When a (1 0 0)-oriented surface of Ni2KSe2 (I4/mmm, #139) (film 7.8 angstroms in thickness) is calculated with GGA-PBEsol, the density of states within about 0.2 eV of the Fermi level is 0.995 states/eV per atom. We ran GGA-PBE on the (010) surface of Cd5SeTe4 (R3m) (4.5 Å film) and found that its calculated band gap is 2.28 eV. Experimentally, bulk Cd5SeTe4 (alloy, F-43m) has a band gap of 1.43 eV (photoluminescence).